Computed values

Within DFT-PBEsol, LaScNi₂ (Amm2) (remark: without LO-TO splitting) is found to have a top zone-centre optical mode of 198 cm⁻¹.
ZrSiO₄ (P6₃mc) was studied in DFT (r2SCAN) (remark: without LO-TO splitting), where its top zone-centre optical mode equals 1122 cm⁻¹. When ZrSiO4 (zircon, tetragonal, I41/amd) is measured, the highest zone-centre phonon is 1008 cm⁻¹ (Raman spectroscopy).
Within rVV10, As3SbSe2Te4 (R3m) (remark: without LO-TO splitting) is found to have a top zone-centre optical mode of 189 cm⁻¹.
PdNi₂Tl (P4/mmm) was studied in MACE-MPA-0 (machine-learned potential) (remark: without LO-TO splitting), where its top zone-centre optical mode equals 188 cm⁻¹.
SrOBr (C2/m) was studied in HSE06+D3 (remark: without LO-TO splitting), where its top zone-centre optical mode equals 920 cm⁻¹.
Within vdW-DF-cx, BaTiF6 (Fm-3m) (remark: without LO-TO splitting) is found to have a top zone-centre optical mode of 629 cm⁻¹.
AlGaSnI₆ (R3) (uniaxial strain ε = -0.5% along [11̄00]) was studied in HSE06+D3(BJ) (remark: without LO-TO splitting), where its top zone-centre optical mode equals 385 cm⁻¹.
Within DFT-PBEsol, Cs₄KCuO₂Te (P4/mmm) (with the lattice vectors of Cs₄KCuO₂Se) (remark: without LO-TO splitting) is found to have a top zone-centre optical mode of 625 cm⁻¹.
Within PET-OMat-S (machine-learned potential), CoPt₈ (I4/mmm) (remark: without LO-TO splitting) is found to have a top zone-centre optical mode of 171 cm⁻¹.
AlGa3P4 (P3m1) (+1.8% shear strain between [0001] and [1-100]) was studied in GFN1-xTB (tight binding) (remark: without LO-TO splitting), where its top zone-centre optical mode equals 383 cm⁻¹.
ordered Sn₀.₂₅Si₀.₂₅Ge₀.₅ (P3m1) was studied in DFT-PBEsol (remark: without LO-TO splitting), where its top zone-centre optical mode equals 383 cm⁻¹.
Nb₂Mo₃ (C2/m) was studied in hybrid DFT (HSE06) (remark: without LO-TO splitting), where its top zone-centre optical mode equals 254 cm⁻¹.
AuBiOSe (P4/nmm) was studied in DFT (LDA) (remark: without LO-TO splitting), where its top zone-centre optical mode equals 421 cm⁻¹.
Within r2SCAN+D4, CuMg₂AlS₄ (I4̄) (remark: without LO-TO splitting) is found to have a top zone-centre optical mode of 444 cm⁻¹.
Zr₂PtNiGe₂ (P4̄m2) was studied in PET-OMat-S (machine-learned potential) (remark: without LO-TO splitting), where its top zone-centre optical mode equals 239 cm⁻¹.
Within DFT-PBEsol, WP₂ (C2/m) (remark: without LO-TO splitting) is found to have a top zone-centre optical mode of 490 cm⁻¹. As measured, it has a highest zone-centre phonon of 508 cm⁻¹ (single crystal, Raman scattering).
HfNiBi (F-43m) (-1.5% biaxial strain in the (110) plane) was studied in SevenNet-0 (machine-learned potential) (remark: without LO-TO splitting), where its top zone-centre optical mode equals 176 cm⁻¹.
Within DFT-PBEsol, GaAlB2P4 (Pm) (remark: without LO-TO splitting) is found to have a top zone-centre optical mode of 714 cm⁻¹.
ordered In₁.₅Al₀.₅Se₃ (R3) (under biaxial strain of -0.75% in the (0001) plane) was studied in SevenNet-0 (machine-learned potential) (remark: without LO-TO splitting), where its top zone-centre optical mode equals 249 cm⁻¹.
Within r2SCAN+D3(BJ), Ti4SnGeAs2Te4 (I-42m) (at 1.5 GPa) (remark: without LO-TO splitting) is found to have a top zone-centre optical mode of 280 cm⁻¹.
Within rVV10, Hf₂SnPtSe₈ (P2/m) (uniaxially strained by +2.4% along [100], zero transverse strain) (remark: without LO-TO splitting) is found to have a top zone-centre optical mode of 212 cm⁻¹.
Within SevenNet-0 (machine-learned potential), LaNiO2 (P4/mmm) (-3% biaxial strain in the (100) plane) (remark: without LO-TO splitting) is found to have a top zone-centre optical mode of 516 cm⁻¹.
Within MACE-MPA-0 (machine-learned potential), NaNb₃O₈ (C2/c) (remark: without LO-TO splitting) is found to have a top zone-centre optical mode of 852 cm⁻¹.
LiHgI₃ (C2/m) was studied in r2SCAN+D3(BJ) (remark: without LO-TO splitting), where its top zone-centre optical mode equals 249 cm⁻¹.